Task: estimate the SevenNet-0 (machine-learned potential) result for potassium aluminate [P$\bar{3}$m1, no. 164].
Answer: cell volume per atom 11.7 A^3/atom
When KAlO2 (Pbca) is measured, the volume is 14.35 Å³/atom (300 K, diffraction).

Q: What does AM05 give for TlInBi$_2$S$_4$ [R$\bar{3}$m, no. 166] (periodic 2/2 multilayer)?
A: The cell volume per atom is 26.2 A^3/atom.

Q: What does r2SCAN give for cupric oxide [P4$_2$/mmc, no. 131]?
A: The cell volume per atom is 10.8 A^3/atom.
In the lab, CuO (C2/c) shows a volume of 9.85 Å³/atom (diffraction).

Task: estimate the HSE06 result for NaZnAs [P-6m2].
Answer: computed direct band gap 1.013 eV

Task: estimate the HISS result for RbLiMg$_3$O$_4$ [Cm, no. 8] (remark: without LO-TO splitting).
Answer: highest optical phonon frequency at Γ 652 cm⁻¹

Q: What does r2SCAN give for K$_2$LiGaF$_6$ [Fm$\bar{3}$m, no. 225]?
A: The cell volume per atom is 12.4 A^3/atom.

Q: What does PBEsol give for Pt$_3$Cu [P4/mmm, no. 123]?
A: The near-Fermi-level density of states (DOS, window half-width ≈ 0.2 eV) is 1.379 states/eV per atom, the ⟨v$_F$⟩ is 3.444 10⁵ m/s, the direction-averaged Drude plasma frequency is 7.127 eV, the ω$_p$ (basal plane) is 7.494 eV, the c-axis unscreened plasma energy is 6.328 eV and the direction-averaged ρλ is 4.929 10⁻¹⁶ Ω m².

Task: estimate the PET-MAD-S 1.6 (machine-learned potential) result for In3NPAs [Cm].
Answer: cell volume per atom 22.6 A^3/atom